Task: estimate the GGA-PBEsol result for AgLiSb2F12 (space group R-3m) (under 5 GPa).
Answer: computed direct gap Eg,dir 1.626 eV

Task: estimate the GGA-PBEsol result for Ga3Al2AsSb4 (space group Imm2).
Answer: volume 28 Å^3/atom

Q: What does GGA-PBEsol give for a two-dimensional structure of ordered SnS1.5Se0.5 (remark: doubtful)?
A: The electron affinity χ is 5.0 eV.

Q: What does GGA-PBEsol give for ordered Zr0.5Ti0.5N (space group R-3m) (biaxially strained by +1.6% in the (0001) plane)?
A: The strain along the (0001) plane normal is -1.291 %.

Task: estimate the SevenNet-l3i5 (machine-learned potential) result for Ga2Al3As3Sb2 (space group R3m) (+2% biaxial strain in the (11-20) plane).
Answer: strain energy Es 6.387 meV per atom and average in-plane stress (tensile positive) 1.914 GPa

Q: What does GGA-PBEsol give for L21 Co2FeAl?
A: The volume is 11 Å^3/atom.

Task: estimate the MS2 result for LuTaO4 (space group P-4m2) (remark: doubtful).
Answer: electron effective mass m* 0.69 m₀

Q: What does PET-OMAD-S (machine-learned potential) give for Ti3V2Si3 (space group P63/mcm) (biaxially strained by -2% in the (10-10) plane)?
A: The strain energy Es is 10.99 meV per atom and the average in-plane stress (tensile positive) is -6.443 GPa.

Q: What does LAK give for SrZrO3 (space group Pm-3m) (same cell size and shape as SrTiO3)?
A: The computed direct gap Eg,dir is 4.434 eV.

Task: estimate the rev-vdW-DF2 result for InS (space group C2/m) (biaxially strained by +1% in the (001) plane).
Answer: computed band gap Eg 0.5 eV
When unstrained InS (orthorhombic, Pnnm) is measured, the band gap is 1.9 eV.

Q: What does DFT-LDA give for c-HfO2?
A: The volume is 10 Å^3/atom.
When it is measured, the volume is 11.15 Å³/atom (diffraction).

Task: estimate the GGA-PBE result for InScAl2N4 (space group P-42m) (remark: without LO-TO splitting).
Answer: highest Γ-point phonon frequency 651 cm^-1

Task: estimate the r2SCAN meta-GGA result for wurtzite CdTe (space group P63mc) (started as Cmc21).
Answer: D_calc 5.647 g/cm³, average nearest-neighbor distance 2.839 angstrom, cell length a 4.632 angstrom, c lattice constant 7.597 angstrom and shortest distance between cadmium and a neighbouring atom 2.839 angstrom
In the lab, it shows a density of 5.9 g/cm³ (wurtzite, 300 K) and a = 4.57, c = 7.47 Å (hexagonal).

Q: What does MACE-MPA-0 (machine-learned potential) give for Ta4HfNbC2N4 (space group P3m1)?
A: The compression modulus is 312 GPa.

Q: What does PBE+U give for Eu2Cu4GeSi3 (space group P4mm)?
A: The E_f is -0.4 eV/atom.

Task: estimate the GGA-PBEsol result for HfNb3N4 (space group P-6m2).
Answer: N(E) within ~0.2 eV of EF 0.189 states/eV per atom